Computed values

[rVV10] C₉H₈BrNO in P1̄: cell volume per atom = 10 Å³ per atom; vs measured: volume = 10.67 Å³/atom (298 K, diffraction)
[HSE12] FeNi₇B₄ in Cmm2 (remark: doubtful): cell volume per atom = 9 Å³ per atom
[EAM (force field)] Ta₂Mo₈AlNi in P1̄: cell volume per atom = 16 Å³ per atom
[vdW-DF-cx] La₂Zr₂O₇ in Fd3̄m, external pressure of 6 GPa: cell volume per atom = 14 Å³ per atom; vs measured: La2Zr2O7 (Fd-3m) at ambient pressure: volume = 14.35 Å³/atom (diffraction)
[DFT-r2SCAN] Ba₄SnGeBi₄ in Cm, (010) biaxial strain, ε = -1.2%: cell volume per atom = 38 Å³ per atom
[vdW-DF-C09] Mg₅PdIn in P4/mmm: cell volume per atom = 21 Å³ per atom
[PET-OMAD-S (machine-learned potential)] Nb10PdPt in C2/m: cell volume per atom = 17 Å³ per atom
[DFT-PBEsol] NbMo₂CrN₄ in P3m1, P3m1 ordered phase, 9% dissimilar pairs: cell volume per atom = 10 Å³ per atom
[rVV10] C₁₅H₂₆O₃S in P1: cell volume per atom = 8 Å³ per atom; vs measured: volume = 8.56 Å³/atom (293 K, diffraction)
[DFT-r2SCAN] Ba6NiAu in P-31c: cell volume per atom = 51 Å³ per atom
[DFT-r2SCAN] Pb₄SSe₂Te in F222, (110) biaxial strain, ε = +3%: cell volume per atom = 31 Å³ per atom
[PET-OMat-S (machine-learned potential)] V2MoSn in Ama2: cell volume per atom = 16 Å³ per atom
[r²SCAN+rVV10] Pd₂CoIn in P4/mmm: cell volume per atom = 15 Å³ per atom
[r²SCAN-L] Ru₂B₃ in P6₃/mmc: cell volume per atom = 9 Å³ per atom; vs measured: volume = 9.36 Å³/atom (diffraction)
[DFT-PBEsol] SrCu2GeS4 in P3221: cell volume per atom = 20 Å³ per atom; vs measured: SrCu2GeS4 (P32): volume = 20.81 Å³/atom (diffraction)
[HSE06+D3(BJ)] C₃H₂₀N₄O₁₀ in Fmm2: cell volume per atom = 8 Å³ per atom; vs measured: volume = 8.10 Å³/atom (diffraction)
[DFT-PBEsol] CaTiCl₆ in R3̄: cell volume per atom = 24 Å³ per atom
[SevenNet-0 (machine-learned potential)] In₂Al₂B₃N₇ in Imm2: cell volume per atom = 10 Å³ per atom
[HSE06+D3] C₉F₅N in P1̄: cell volume per atom = 14 Å³ per atom
[DFT-PBEsol] Hg₃Zn₅S₆Se₂ in P3m1: cell volume per atom = 22 Å³ per atom
[LCBOP (force field)] C in Cmcm: cell volume per atom = 6 Å³ per atom; vs measured: C (Fd-3m): volume = 5.67 Å³/atom (293 K, diffraction)
[DFT-r2SCAN] Pt₃Co₃Al₂ in Pmmm: cell volume per atom = 13 Å³ per atom
[DFT-PBEsol] W₂AlInS₈ in Cm: cell volume per atom = 19 Å³ per atom
[DFT-HSE06] Ni₅S in C2/m (remark: doubtful: a missing or small moment may come from starting with too little spin, or none): cell volume per atom = 11 Å³ per atom
[DFT (LDA)] RhCoCdAl in F4̄3m: cell volume per atom = 13 Å³ per atom
[PET-OMat-S (machine-learned potential)] Ta₅MoSi₂ in P4̄m2: cell volume per atom = 17 Å³ per atom
[PET-OMAD-S (machine-learned potential)] Al₂ZnSnN₄ in Pm: cell volume per atom = 12 Å³ per atom
[DFT-HSE06] Sr₂ScBiO₆ in Fm3̄m: cell volume per atom = 14 Å³ per atom
[DFT (LDA)] Hf₆CO₂ in P3̄1m: cell volume per atom = 15 Å³ per atom
[rVV10] C₃H₃BrN₂O₃ in P2₁/m, (100) biaxial strain, ε = -0.5%: cell volume per atom = 12 Å³ per atom
[vdW-DF-C09] NaGaTe₂ in P4̄m2: cell volume per atom = 34 Å³ per atom
[DFT-r2SCAN] TiMo₂Si₃C₆ in P3m1: cell volume per atom = 12 Å³ per atom